Computed values

Sr2MgSe3 in Immm / PET-MAD-S 1.6 (machine-learned potential) (remark: without LO-TO splitting) / highest zone-center phonon frequency 214 cm-1
Cd₅OS₄ in I4̄m2 / DFT-LDA / bulk modulus 77 GPa
SrSc₂S₂Se₂ in Cccm / GGA-PBEsol / static dielectric constant 11.7
Li2BaCaAs2 in P-3m1 / r2SCAN+SOC / hole mass (harmonic mean over directions) 0.231 m_e
RuAgCu₂ in Pmm2 / DFT-LDA / density of states within about 0.2 eV of the Fermi level 0.547 states/eV per atom / mean Fermi velocity 4.250 10⁵ m/s / Drude plasma energy (mean over directions) 5.169 eV / resistivity times mean free path, ρλ (mean over directions) 10.32 10⁻¹⁶ Ω m²
Pb2GeSi5 in P3m1 / HSE / density of states within about 0.2 eV of the Fermi level 0.088 states/eV per atom
SrCdCu4O6 in Pmm2 / r²SCAN / volume 12.5 Å³/atom
La₆AsP₃Se₂ in C2, biaxial ε∥ = +2.4%, (100) plane / r²SCAN / density of states within about 0.4 eV of the Fermi level 0.348 states/eV per atom / energy relative to the unstrained cell 12.02 meV/atom / mean in-plane stress, positive in tension 2.765 GPa
SnPt₂S₆ in C2/m / optB88-vdW / mean electron effective mass 0.60 m_e
Ca₂Au₃Ga in Cm / PET-OMat-S (machine-learned potential) / bulk modulus 62 GPa
Co₂Ni₂GeSi in P4mm / SOGGA / volume 11.2 Å³/atom
SrAlSiP₃ in P2₁ / GGA-PBEsol / bulk modulus 66 GPa
Zr6ScGa2N3 in C2/m / r2SCAN+rVV10 / formation energy -1.15 eV/atom
Cs₂PdF₆ in P3̄m1 / r2SCAN+D3(BJ)-ATM / lowest optical phonon at the zone centre (negative if imaginary) 60.43 cm⁻¹ / mean electronic relative permittivity 2.570 / long-wavelength refractive index (mean over directions) 1.603 / birefringence (extraordinary less ordinary index) -0.035
cubic BaF2 in Fm-3m, -0.8% biaxial strain in the (110) plane / GW (G0W0 from r2SCAN) / calculated band gap 9.84 eV; vs measured: unstrained BaF2 (Fm-3m): band gap = 10.5 eV
SbInF₆ in R3̄ / G0W0+BSE / binding energy of the lowest direct exciton 1.060 eV / energy of the lowest bright exciton 4.888 eV / refractive index at 589 nm with excitons 1.708
Y2TiIn2 in Immm, on the lattice of Y2ScIn2 / GGA-PBEsol / net magnetic moment 0.38 μB/atom
Pb₂CaMoO₆ in C2/m / GGA-PBEsol / mean electron effective mass 0.78 m_e
Rb2ThCl4IBr in Cm / r²SCAN (remark: doubtful) / mean electron effective mass 9.08 m_e
CsKS in P4₂/mmc, with the lattice vectors of CsRbS / GGA-PBEsol / calculated smallest direct gap 1.874 eV
Na₂Bi₂O₂SSe in P4mm, uniaxial strain ∥ [001]: -0.75% / r²SCAN (remark: without LO-TO splitting) / highest zone-center phonon frequency 449 cm-1
CTe₂ in Pa3̄ / HSE06+D3 (remark: without LO-TO splitting) / highest zone-center phonon frequency 1132 cm-1
Ba₂CuO₂I in R3̄m / GGA-PBEsol / formation energy -2.05 eV/atom
K₂HfBr₆ in C2/m / GGA-PBEsol (remark: without LO-TO splitting) / highest zone-center phonon frequency 200 cm-1